eta-Cu2In (space group P6_3/mmc) by optB88-vdW => volume per atom 16 Å3/atom
MoNbN (space group P3m1) by PBE => volume per atom 13 Å3/atom
Na2SrSiS4 (space group I-42m) by PET-MAD-S 1.6 (machine-learned potential) => volume per atom 23 Å3/atom
AuInSSe (space group R3m) by PBE+D3(BJ) => volume per atom 26 Å3/atom
HfO2 (space group P42/nmc), +3% biaxial strain in the (001) plane by PBEsol => volume per atom 11 Å3/atom [experimental value: unstrained HfO2 (P21/c): volume 11.53 Å³/atom (diffraction)]
LiScS2 (space group R-3m) by r²SCAN => volume per atom 18 Å3/atom
TiTaNb2 (space group Pmmm) by PBE => volume per atom 18 Å3/atom
SnPb5C4Ge2 (space group P3m1) by LDA => volume per atom 20 Å3/atom
rock-salt zirconium carbide (space group Fm-3m), at 20 GPa by PBEsol => volume per atom 12 Å3/atom [experimental value: ZrC (Fm-3m) at ambient pressure: volume 12.98 Å³/atom (298 K, diffraction)]
boron arsenide (space group P6_3/mmc) by rVV10 => volume per atom 19 Å3/atom [experimental value: BAs (F-43m): volume 13.63 Å³/atom (diffraction)]
Fe2Si3 (space group P-4c2), +1.5% uniaxial strain along [100] by PET-OMAD-S (machine-learned potential) => volume per atom 12 Å3/atom
ordered Ta0.5Nb0.5N (space group Imm2) by PET-OMAD-S (machine-learned potential) => volume per atom 11 Å3/atom